Computed values

| compound | space group | case | theory | calculated band gap [eV] | experiment |
|---|---|---|---|---|---|
| ScI3 | Cmcm | - | DSH | 3.56 | - |
| trigonal Fe5Sn | No. 164 | (0001) in-plane biaxial strain of -1.5% | v2-sregTM | 0.00 | - |
| orthorhombic CoNi4PdPt2Si4 | No. 38 | (001) in-plane biaxial strain of -0.5% | HSE06 hybrid DFT | 0.00 | - |
| rhombohedral AsScSeTe2 | No. 166 | - | mBEEF | 0.19 | - |
| monoclinic ordered Ba0.5Ca0.5Al2O4 | No. 6 | -2.25% (100) biaxial strain, out-of-plane dimension fixed | HSE12 | 6.64 | - |
| trigonal Al5As4InP2 | No. 156 | uniaxial strain ε = +1% along [1-100] | evGW@r2SCAN | 1.33 | - |
| cubic Au2CuGa | No. 225 | lattice fixed to that of Au2CuSn | PBEsol+D3 | 0.00 | - |
| tetragonal Al2Be8CoIr | No. 115 | P = 1.5 GPa | HSE06 hybrid DFT | 0.69 | - |
| cubic antiperovskite Ca3GeO | No. 221 | +3% (001) biaxial strain, out-of-plane dimension fixed | BLYP+D3 | 0.00 | Ca3GeO (Imma): optical gap = 0.8 eV (from a Tauc plot for a direct gap, at room temperature, by diffuse reflectance, on a pressed powder) |
| trigonal Al3BN3Sb | No. 156 | - | DFT-LDA | 0.00 | - |
| Mg2YAsO6 | R3 | - | DD-r2SCANH | 7.04 | - |
| 1T-SiTe2 | - | uniaxial strain ε = +1.5% along [11-20] | HSE06+D3(BJ) | 0.00 | - |
| tetragonal Al4Co5Fe | No. 123 | P = 20 GPa | PBEsol+SOC | 0.00 | - |
| chalcopyrite AgGaS2 | - | +1.6% (110) biaxial strain, out-of-plane dimension fixed | r2SCAN meta-GGA | 1.44 | unstrained AgGaS2 (I-42d): band gap = 2.7 eV (300 K, thermal gap) |
| hexagonal Cu2InNi2Sn | No. 187 | - | rSCAN | 0.00 | - |
| orthorhombic ordered SnPb3Se3Te0.5S0.5 | No. 44 | - | vdW-DF-cx | 0.00 | - |
| monoclinic Nb2NiSe6 | No. 12 | - | HISS | 0.00 | - |
| Cd3ZnSe3Te | Pmm2 | - | HSE06 hybrid DFT | 1.46 | - |
| tetragonal GeNi3Te4 | No. 121 | - | HSE06 hybrid DFT | 0.00 | - |
| monoclinic O3PdTe | No. 11 | +2% (001) biaxial strain, out-of-plane dimension fixed | rev-vdW-DF2 | 0.68 | - |
| trigonal Cl2Hg | No. 164 | - | B3LYP | 3.57 | Cl2Hg (Pnma): band gap = 4.4 eV |
| Cu2CdGeS2Te2 | Fmm2 | +1.5% uniaxial strain along [001], other dimensions held | HSE06 hybrid DFT | 0.81 | - |
| tetragonal AgNb3Ru4 | No. 139 | - | DFT (PBEsol) | 0.00 | - |
| triclinic ordered ZrMo1.5W0.5O8 | No. 1 | (001) in-plane biaxial strain of +1% | TPSS | 3.10 | - |